DFT results

In3GaSe2S2 (P3m1), -4.5% biaxial strain in the (0001) plane
functional: HSE06@PBE
computed band gap: 1.88 eV

CV₂ (No. 164), +1.5% biaxial strain in the (0001) plane
functional: PBEsol
volume: 10.8 Å³ per atom
measured: unstrained CV2 (Pbcn): volume = 10.99 Å³/atom (diffraction)

Zn₅MgO₆ (No. 146), -1% biaxial strain in the (0001) plane
functional: MACE-MPA-0 (machine-learned potential)
energy relative to the unstrained cell: 1.651 meV/atom
mean in-plane stress, positive in tension: -2.176 GPa

SrPbSn2O6 (P4/mmm)
functional: HSE06
computed band gap: 3.20 eV

ordered WGe₀.₅Si₁.₅ (No. 39)
functional: PBEsol
volume: 13.8 Å³ per atom

Pd₅La (No. 191), +3% biaxial strain in the (0001) plane
functional: r²SCAN
volume: 19.1 Å³ per atom
measured: unstrained Pd5La (P6/mmm): volume = 17.97 Å³/atom (diffraction)

HfTiSSe3 (P3m1), -0.75% uniaxial strain along [11-20]
functional: PBE+D3(BJ)
volume: 21.7 Å³ per atom

IrPtSi2 (P21/m), +0.75% biaxial strain in the (100) plane
functional: RPBE
density of states within about 0.2 eV of the Fermi level: 0.134 states/eV per atom

rutile TiO₂, +2.4% biaxial strain in the (001) plane
functional: r²SCAN
volume: 10.8 Å³ per atom
measured: unstrained TiO2 (P42/mnm): volume = 10.38 Å³/atom (diffraction)

TiAlBaLaO₆ (No. 216), on the lattice of LaPbAlTiO6
functional: r²SCAN
remark: doubtful
mean electron effective mass: 1.57 electron masses

InYBN₃ (No. 12)
functional: PBEsol
density: 5.756 g/cm³
mean distance to the nearest neighbour: 1.809 Å
lattice constant a: 15.55 Å
lattice constant b: 3.121 Å
lattice constant c: 6.474 Å
β of the conventional cell: 109.6 °

Rb2Pd3Se4 (Fddd), -0.5% uniaxial strain along [010]
functional: HSE06
computed band gap: 1.68 eV